compound, symmetry, system, functional, mean atomic volume [Å³/atom], experimental value
Nb2Co2GeGa, Pmc21, -, MACE-MPA-0 (machine-learned potential), 14.3, -
CCuNS, P6₃mc, uniaxial strain ε = -1.5% along [11-20], DFT-PBEsol, 16.6, unstrained CCuNS (Pbca): volume = 16.53 Å³/atom (diffraction)
Al₆Ga₂Mn, P-62m, -, DFT (r2SCAN), 15.4, -
SnGe3Te4, Pmmm, at 0.5 GPa, DFT (LDA), 26.7, -
R-Nb₂O₅, -, (100)-plane biaxial strain: -0.75%, hybrid DFT (HSE06), 13.8, unstrained Nb2O5 (C2/m): volume = 14.64 Å³/atom (diffraction)
GeHfO₈Sn₂, Cmmm, -, DFT (r2SCAN), 11.5, -
Sc4CoCu3, P4/mmm, -, DFT-PBEsol, 16.0, -
Pd2Se, P63/mmc, -, hybrid DFT (HSE06), 17.2, -
AuCu, Pm-3m, -, DFT (LDA), 13.9, AuCu (P4/mmm): volume = 14.39 Å³/atom (diffraction)
As₂CaPd₂Y, P-3m1, -, PET-OMat-S (machine-learned potential), 21.3, -
Ni₃Si₂Y, P6/mmm, -, DFT (r2SCAN), 13.7, -
CdO₄Sr₃, Pm-3m, -, TM, 16.2, -